antifluorite Li2Te was studied in PBE, where its mean atomic volume equals 23.1 Å³/atom. When it is measured, the volume is 22.93 Å³/atom (diffraction).

Within PBEsol, rock-salt PSc is found to have a mean atomic volume of 18.1 Å³/atom. Experiment gives it a volume of 18.74 Å³/atom (diffraction).

Within PET-OMAD-S (machine-learned potential), CaCrS4 (#141) is found to have a mean atomic volume of 23.6 Å³/atom.

Within PET-OMAD-S (machine-learned potential), antifluorite Li2Se is found to have a mean atomic volume of 17.5 Å³/atom. Experiment gives it a volume of 18.05 Å³/atom (diffraction).